Simulation summary

triclinic V2Ba2O7 [P-1, #2] by r²SCAN => shear modulus 21 GPa, Young's modulus 56 GPa
tetragonal Pd2PbO4 [I41/a, #88] by r²SCAN => volume 12.2 Å³ per atom
low-temperature covellite (CuS) by rev-vdW-DF2 => volume 16.9 Å³ per atom [measured: volume 16.71 Å³/atom (8 K, diffraction)]
trigonal Hf5Rb4O12 [P-3m1, #164] by r²SCAN => shear modulus 64 GPa, Young's modulus 168 GPa